HSE gives Se₂Te₂TiZr (P3̄m1) (remark: doubtful: it includes the strain energy of another functional's geometry) a formation enthalpy of -1.11 eV atom⁻¹. SevenNet-0 (machine-learned potential) predicts that Sr2Nb2O7 (C2/m) has a formation enthalpy of -2.87 eV atom⁻¹. PET-MAD-S 1.6 (machine-learned potential) gives AlCsP₂Zn (C2/m) a formation enthalpy of -0.63 eV atom⁻¹. BEEF-vdW gives Mg₂PdSr (Cmcm) a formation enthalpy of -0.46 eV atom⁻¹. LAK predicts that GeSi2 (P-3m1) (remark: doubtful: it includes the strain energy of another functional's geometry) has a formation enthalpy of 0.05 eV atom⁻¹. DFT-LDA predicts that MgCd3SeSTe2 (Cm) (remark: doubtful: it includes the strain energy of another functional's geometry) has a formation enthalpy of -0.62 eV atom⁻¹. MACE-MPA-0 (machine-learned potential) predicts that As₃Ga₈P₄Sb (P3m1) has a formation enthalpy of -0.34 eV atom⁻¹. PET-OMat-S (machine-learned potential) gives NbWPtCu (Pmm2) a formation enthalpy of -0.10 eV atom⁻¹. DFT-LDA predicts that AgBr₅ClCs₂Si (I4mm) has a formation enthalpy of -1.46 eV atom⁻¹. PET-MAD-S 1.6 (machine-learned potential) gives CdHgPb₂Se₄ (P3m1) a formation enthalpy of -0.48 eV atom⁻¹. GGA-PBEsol gives CGe₇ (Pm) a formation enthalpy of 0.29 eV atom⁻¹. r²SCAN predicts that BaO₅SrY₂ (P1̄) (100% unlike-species pairs, P1̄ ordering) has a formation enthalpy of -3.44 eV atom⁻¹. HSE gives Mg2Zn3SSe4 (R3m) a formation enthalpy of -1.08 eV atom⁻¹. HSE predicts that AuBiIn₂ (R3m) (remark: doubtful: it includes the strain energy of another functional's geometry) has a formation enthalpy of -0.07 eV atom⁻¹. DFT-LDA gives Ta4SiC2P (P-6m2) (remark: doubtful: it includes the strain energy of another functional's geometry) a formation enthalpy of -0.73 eV atom⁻¹. r²SCAN predicts that C₃NV₂Zr₂ (R3̄m) has a formation enthalpy of -0.98 eV atom⁻¹. r²SCAN gives NiPb₃Sr (I4mm) a formation enthalpy of -0.31 eV atom⁻¹. r²SCAN gives C₂SeTi₄Zr (P6̄m2) a formation enthalpy of -0.88 eV atom⁻¹. rVV10 predicts that ZrSO (Pnma) has a formation enthalpy of -2.60 eV atom⁻¹. WC predicts that MgLa2ZrO6 (R-3) (remark: doubtful: it includes the strain energy of another functional's geometry) has a formation enthalpy of -3.37 eV atom⁻¹. r²SCAN gives P₁₂Zr (Fm3̄m) a formation enthalpy of 0.80 eV atom⁻¹. PET-MAD-S 1.6 (machine-learned potential) gives Al₃Au₂GaHf₂ (Fmmm) a formation enthalpy of -0.50 eV atom⁻¹. LAK predicts that L12 FePd₃ has a formation enthalpy of -0.14 eV atom⁻¹. Measurements on it find a formation enthalpy of -63.99 kJ/mol (high-temperature direct synthesis calorimetry). MACE-MPA-0 (machine-learned potential) predicts that Si₄TaW (P4/nmm) has a formation enthalpy of -0.37 eV atom⁻¹. vdW-DF-cx predicts that As₄Ga₃In₄P₃ (R3m) (remark: doubtful: it includes the strain energy of another functional's geometry) has a formation enthalpy of -0.22 eV atom⁻¹. DFT-LDA gives C₁₀H₁₂As₂O₈S₂ (P1̄) (remark: doubtful: it includes the strain energy of another functional's geometry) a formation enthalpy of -0.47 eV atom⁻¹. DFT-LDA predicts that Be₂CdS₄Zn (P3m1) has a formation enthalpy of -0.91 eV atom⁻¹. GGA-PBEsol gives Cs3TaO4 (I-42m) a formation enthalpy of -2.25 eV atom⁻¹. PET-OMat-S (machine-learned potential) predicts that Cd3HgS3Se (Amm2) has a formation enthalpy of -0.51 eV atom⁻¹. MS-B86bl predicts that Hf₂Se₁₀Sn₃ (P3̄m1) (remark: doubtful: it includes the strain energy of another functional's geometry) has a formation enthalpy of -0.69 eV atom⁻¹. AM05 gives GaMgN₃Si (Cc) (remark: doubtful: it includes the strain energy of another functional's geometry) a formation enthalpy of -1.09 eV atom⁻¹. RPA@r2SCAN gives CrTiV₄ (F4̄3m) (remark: doubtful: it includes the strain energy of another functional's geometry) a formation enthalpy of 0.16 eV atom⁻¹.